Simulation summary

Cd<sub>6</sub>Se<sub>5</sub>Te in Cm, monoclinic (+1.6% biaxial strain in the (100) plane, other dimensions held) was studied in DFT (PBEsol), where its directionally averaged hole effective mass (harmonic mean) equals 0.183 m_0.
Within DFT (PBE), LiAg in R-3m, rhombohedral is found to have a theoretical bandgap of 0.00 eV.
Within PET-OMat-S (machine-learned potential), CePd2Si2 in I4/mmm (ε_biax = -2.4% in the (001) plane, all other strains zero) is found to have an E<sub>strained</sub> − E<sub>unstrained</sub> of 16.74 meV/atom and an average in-plane normal stress (+ tensile, − compressive) of -6.787 GPa.
Within PET-OMat-S (machine-learned potential), FeNi5 in P-3m1 is found to have a bulk modulus K of 177 GPa.
TaNbAsP in Pc (-0.8% biaxial strain in the (010) plane) was studied in AM05, where its theoretical bandgap equals 0.00 eV.
NiPb<sub>3</sub>P<sub>4</sub> in I-42m, tetragonal (-1% biaxial strain in the (100) plane) was studied in DFT (PBE), where its lattice constant c equals 11.79 angstrom, its mass per unit volume equals 6.439 g/cc, its avg. NN distance r<sub>NN</sub> equals 2.381 angstrom, its minimum distance from Pb to its nearest neighbors equals 2.703 angstrom, its longest Pb bond length in the first coordination shell equals 2.734 angstrom and its perpendicular strain ε<sub>⊥</sub> along the (100) normal equals 1.197 %.
AlB5P6 in Amm2 (at 2 GPa) was studied in PBE+D3(BJ), where its unit-cell edge length a equals 6.495 angstrom, its lattice parameter b equals 3.262 angstrom, its lattice constant c equals 17.45 angstrom, its mass per unit volume equals 2.398 g/cc, its avg. NN distance r<sub>NN</sub> equals 1.875 angstrom and its minimum distance from B to its nearest neighbors equals 1.778 angstrom.
Within r2SCAN meta-GGA, Na4HgSb2 in R-3m is found to have a directionally averaged hole effective mass (harmonic mean) of 0.570 m_0.
Within DFT (PBEsol), ordered Sc<sub>0.5</sub>Al<sub>0.5</sub>N in R3m, rhombohedral is found to have a V/N of 12.3 Å³ per atom.
AgFeAsCl in R3m, rhombohedral was studied in DFT (PBEsol) (remark: not the ground state), where its V/N equals 16.8 Å³ per atom.
ordered PdGe<sub>0.5</sub>Si<sub>0.5</sub> in P2<sub>1</sub>/m, monoclinic (+1.5% uniaxial strain along [010]) was studied in DFT (PBE), where its V/N equals 15.9 Å³ per atom.
Within PBE+U, SVO<sub>4</sub>F in Pnma, orthorhombic is found to have a V/N of 12.9 Å³ per atom.
CoAl (cobalt monoaluminide) in C2/m, monoclinic (spins ferromagnetic) was studied in LDA (VWN), where its net magnetization equals 0.00 μB/atom.
Within MACE-MPA-0 (machine-learned potential), Cd4S2SeTe in P3m1 (P3m1 order with 20% unlike pairs) is found to have a V/N of 29.8 Å³ per atom.
Within DFT (PBEsol), a two-dimensional (2D) nanosheet of SnPtS<sub>4</sub> (+2% biaxial strain in its plane) is found to have an E<sub>strained</sub> − E<sub>unstrained</sub> of 9.260 meV/atom and an average in-plane stress (tensile positive) of 1.887 N/m.
TaMo<sub>3</sub>S<sub>5</sub>Se<sub>3</sub> in P3m1, trigonal (+1% biaxial strain in the (0001) plane) was studied in r2SCAN+rVV10 (remark: doubtful), where its largest atomic spin magnetic moment equals 0.449 μB.
CsCl-type IrTi was studied in DFT (PBE) (remark: doubtful), where its Fermi velocity averaged over the Fermi surface equals 2.818 10⁵ m/s.
AsSbSTe2 in R3m was studied in PBE+D3(BJ), where its formation energy from the elements equals -0.14 eV/atom.
HfSnS<sub>4</sub> in Imma, orthorhombic was studied in DFT (PBE), where its theoretical lowest direct band-gap energy E<sub>dir</sub> equals 0.384 eV.
PbMgS2 in R-3m was studied in PET-MAD-S 1.6 (machine-learned potential) (remark: without LO-TO splitting), where its top zone-centre optical mode equals 266 1/cm.
As measured, unstrained TiO2 (P42/mnm) has a volume of 10.39 Å³/atom (300 K, diffraction). TiO2(B) in C2/m (-3% uniaxial strain along [010]) was studied in DFT (PBEsol), where its V/N equals 11.7 Å³ per atom.
Within MACE-MPA-0 (machine-learned potential), MnFePtNi in Pmmm (-1.6% biaxial strain in the (001) plane) is found to have an E<sub>strained</sub> − E<sub>unstrained</sub> of 3.742 meV/atom and an average in-plane normal stress (+ tensile, − compressive) of -2.974 GPa.
When V2N (P-31m) is measured, the formation enthalpy is -264.5 kJ/mol (298 K). V2N in R-3m was studied in PET-OMAD-S (machine-learned potential), where its formation energy from the elements equals -1.02 eV/atom.
NiZnGe2 in P-3m1 was studied in PET-OMat-S (machine-learned potential), where its Voigt–Reuss–Hill shear modulus equals 31.49 GPa, its polycrystalline Young's modulus (Hill) equals 84.33 GPa, its elastic tensor component C<sub>11</sub> equals 127.7 GPa, its elastic tensor component C<sub>12</sub> equals 82.36 GPa, its elastic tensor component C<sub>13</sub> equals 49.38 GPa and its elastic tensor component C<sub>33</sub> equals 169.2 GPa.